First-principles data

silicon was studied in r²SCAN0, where its TO phonon at Γ equals 537 cm⁻¹ and its LO phonon at Γ equals 537 cm⁻¹. In the lab, Si (Fd-3m) shows a zone-centre TO phonon of 517 cm⁻¹ (diamond, 298 K) and a zone-centre LO phonon of 63.8 meV, or 515 cm⁻¹.
EuBiW$_{2}$O$_{9}$ (Pnma) was studied in r²SCAN0, where its lattice constant a equals 32.178 Å, its lattice constant b equals 5.630 Å and its lattice constant c equals 3.984 Å. As measured, it has a = 32.295, b = 5.652, c = 3.985 Å (293 K, diffraction, on the paper's own axes).
Within vdW-DF2, D022 tantalum trialuminide is found to have a formation energy of -0.32 eV per atom. In the lab, TaAl3 (I4/mmm) shows a formation enthalpy of -95.3 kJ/mol (298 K, Knudsen effusion mass spectrometry).
sodium triborate (P2$_{1}$/c) was studied in rVV10, where its lattice constant a equals 8.889 Å, its lattice constant b equals 11.160 Å, its lattice constant c equals 12.146 Å and its cell angle β equals 89.94 degrees.
RbPb2Cl5 (P21/c) was studied in r²SCAN+D4, where its formation energy equals -1.68 eV per atom.
Within r²SCANh, wolframite-type magnesium tungstate (P2/c) (remark: without LO-TO splitting) is found to have a highest zone-center phonon frequency of 938 cm⁻¹. In the lab, it shows a highest zone-centre phonon of 916.8 cm⁻¹ (wolframite, single crystal, Raman scattering).
potassium triniobate (Cmcm) was studied in r²SCANh, where its calculated band gap equals 3.98 eV. Experimentally, KNb3O8 (Cmcm) has an optical gap of 3.7 eV (at an unstated temperature, on a powder).
Within MS2, GaCl3 (C2/m) is found to have a formation energy of -1.17 eV per atom. When it is measured, the formation enthalpy is -525 kJ/mol (298 K, thermochemical tables).
Within vdW-DF-cx, YNiAl$_{2}$ (Cmcm) is found to have a formation energy of -0.67 eV per atom.
Within DD-RSH-CAM, lithium hydride (Fm$\bar{3}$m) (on the r2SCAN structure) is found to have a calculated band gap of 5.09 eV.
spinel zinc gallate was studied in optB86b-vdW, where its formation energy equals -1.92 eV per atom.
Within HSEsol, Ba$_{2}$V$_{2}$Te$_{2}$O$_{11}$ (P2$_{1}$/m) is found to have a calculated least direct gap of 4.64 eV.